Calculated properties

compound; symmetry; observed; method; result
Co4Mn3Sn; I4/mmm, #139; -; r²SCAN; "volumetric mass density 8.751 g/cm3; average nearest-neighbor distance 2.491 angstrom; a-axis length 4.096 angstrom; c-axis lattice parameter 11.75 angstrom; Sn-site bond length averaged over the 8 nearest neighbours 2.576 angstrom"
NO2SbSr; Ima2, #46; -; HSE06; "volumetric mass density 6.532 g/cm3; average nearest-neighbor distance 2.133 angstrom; a-axis length 8.203 angstrom; unit cell dimension b 5.628 angstrom; c-axis lattice parameter 5.625 angstrom; Sb-site bond length averaged over the 6 nearest neighbours 2.036 angstrom"
MoRu3; P6_3/mmc, #194; -; r²SCAN; "volumetric mass density 11.86 g/cm3; average nearest-neighbor distance 2.676 angstrom; a-axis length 5.462 angstrom; c-axis lattice parameter 4.325 angstrom; Mo-site bond length averaged over the 12 nearest neighbours 2.704 angstrom"
SnMgSSe; P-4m2; -; r²SCAN; "volumetric mass density 3.543 g/cm3; average nearest-neighbor distance 2.604 angstrom; a-axis length 4.292 angstrom; c-axis lattice parameter 12.93 angstrom; Sn-site bond length averaged over the 4 nearest neighbours 2.851 angstrom"
ordered In0.25Ga0.75Sb; Pmm2, #25; -; r²SCAN; "volumetric mass density 5.547 g/cm3; average nearest-neighbor distance 2.678 angstrom; a-axis length 4.405 angstrom; unit cell dimension b 8.826 angstrom; c-axis lattice parameter 6.245 angstrom; Sb–neighbour distance averaged over the 4 closest atoms 2.703 angstrom"
AuBa2P; R3m, #160; -; r²SCAN; "volumetric mass density 5.673 g/cm3; average nearest-neighbor distance 3.250 angstrom; a-axis length 4.628 angstrom; c-axis lattice parameter 23.79 angstrom; d_min(Au–any atom) 3.482 angstrom"
CsGaBr3; C2/m; -; r²SCAN; "volumetric mass density 3.699 g/cm3; average nearest-neighbor distance 2.671 angstrom; a-axis length 13.29 angstrom; unit cell dimension b 7.679 angstrom; c-axis lattice parameter 8.705 angstrom; lattice angle β of the conventional cell 116.6 °"
CaNi2P2; I4/mmm, #139; a = 3.916, c = 9.363 Å; PBEsol; "volumetric mass density 5.277 g/cm3; average nearest-neighbor distance 2.396 angstrom; a-axis length 3.860 angstrom; c-axis lattice parameter 9.267 angstrom; Ca-site bond length averaged over the 16 nearest neighbours 2.989 angstrom"
MgCdSi2P4; I-4; -; r²SCAN; "volumetric mass density 3.133 g/cm3; average nearest-neighbor distance 2.327 angstrom; a-axis length 5.697 angstrom; c-axis lattice parameter 10.35 angstrom; Mg–neighbour distance averaged over the 4 closest atoms 2.532 angstrom; Cd–neighbour distance averaged over the 4 closest atoms 2.575 angstrom"
La2NiPd; P4/mmm; -; r²SCAN; "volumetric mass density 7.877 g/cm3; average nearest-neighbor distance 3.095 angstrom; a-axis length 3.586 angstrom; c-axis lattice parameter 7.259 angstrom; Ni-site bond length averaged over the 8 nearest neighbours 3.070 angstrom"
ordered CaAuAs0.75P0.25; Fmm2, #42; -; r²SCAN; "volumetric mass density 7.468 g/cm3; average nearest-neighbor distance 2.708 angstrom; a-axis length 8.257 angstrom; unit cell dimension b 8.657 angstrom; c-axis lattice parameter 14.98 angstrom; As–neighbour distance averaged over the 3 closest atoms 2.532 angstrom"
Y3ScCu4Si4; C2/m; -; r²SCAN; "volumetric mass density 5.228 g/cm3; average nearest-neighbor distance 2.554 angstrom; a-axis length 16.47 angstrom; unit cell dimension b 4.092 angstrom; c-axis lattice parameter 7.077 angstrom; lattice angle β of the conventional cell 115.4 °"
NiO2Zn; Pmmm, #47; -; PBEsol; "volumetric mass density 7.030 g/cm3; average nearest-neighbor distance 2.096 angstrom; a-axis length 2.960 angstrom; unit cell dimension b 2.967 angstrom; c-axis lattice parameter 4.197 angstrom; Zn-site bond length averaged over the 6 nearest neighbours 2.097 angstrom"
N6V5Zr; P-3m1, #164; -; r²SCAN; "volumetric mass density 6.493 g/cm3; average nearest-neighbor distance 2.073 angstrom; a-axis length 2.966 angstrom; c-axis lattice parameter 14.44 angstrom; V-site bond length averaged over the 6 nearest neighbours 2.066 angstrom"
Heusler MgYZn2; -; -; r²SCAN; "volumetric mass density 5.181 g/cm3; average nearest-neighbor distance 2.939 angstrom; a-axis length 6.788 angstrom; Zn-site bond length averaged over the 8 nearest neighbours 2.939 angstrom"
CuInTi; P6_3/mmc, #194; -; PBEsol; "volumetric mass density 7.748 g/cm3; average nearest-neighbor distance 2.656 angstrom; a-axis length 4.426 angstrom; c-axis lattice parameter 5.716 angstrom; Ti-site bond length averaged over the 14 nearest neighbours 2.918 angstrom"
Co2LaMn; R-3m, #166; -; r²SCAN; "volumetric mass density 6.564 g/cm3; average nearest-neighbor distance 2.538 angstrom; a-axis length 4.246 angstrom; c-axis lattice parameter 15.15 angstrom; Mn-site bond length averaged over the 6 nearest neighbours 2.463 angstrom"
scandium orthotantalate (ScTaO4); I4_1md, #109; -; r²SCAN; "volumetric mass density 6.764 g/cm3; average nearest-neighbor distance 1.979 angstrom; a-axis length 6.728 angstrom; c-axis lattice parameter 6.288 angstrom; Sc-site bond length averaged over the 6 nearest neighbours 2.102 angstrom"
AuCu2PdPt; Cm, #8; -; r²SCAN; "volumetric mass density 14.58 g/cm3; average nearest-neighbor distance 2.627 angstrom; a-axis length 8.357 angstrom; unit cell dimension b 3.925 angstrom; c-axis lattice parameter 5.841 angstrom; lattice angle β of the conventional cell 131.9 °"
GaY2Zn6; P-3m1, #164; -; r²SCAN; "volumetric mass density 6.664 g/cm3; average nearest-neighbor distance 2.661 angstrom; a-axis length 5.621 angstrom; c-axis lattice parameter 5.827 angstrom; Ga-site bond length averaged over the 6 nearest neighbours 2.634 angstrom"
Nb2S3Se3Sn; P3m1, #156; -; r2SCAN+D3(BJ); "volumetric mass density 5.385 g/cm3; average nearest-neighbor distance 2.559 angstrom; a-axis length 3.534 angstrom; c-axis lattice parameter 18.18 angstrom; Nb-site bond length averaged over the 6 nearest neighbours 2.581 angstrom"
In6AlAs6Sb; R3m; -; PBEsol; "volumetric mass density 5.402 g/cm3; average nearest-neighbor distance 2.612 angstrom; a-axis length 4.305 angstrom; c-axis lattice parameter 73.96 angstrom; As-site bond length averaged over the 4 nearest neighbours 2.620 angstrom"
Ir3V; Pm-3m, #221; a = 3.81 Å (diffraction); PBEsol; "volumetric mass density 19.05 g/cm3; average nearest-neighbor distance 2.684 angstrom; a-axis length 3.796 angstrom; Ir-site bond length averaged over the 12 nearest neighbours 2.684 angstrom"
LuTaSe4; P2/c; -; HSE06; "volumetric mass density 7.591 g/cm3; average nearest-neighbor distance 2.560 angstrom; a-axis length 6.472 angstrom; unit cell dimension b 6.941 angstrom; c-axis lattice parameter 6.725 angstrom; lattice angle β of the conventional cell 103.4 °"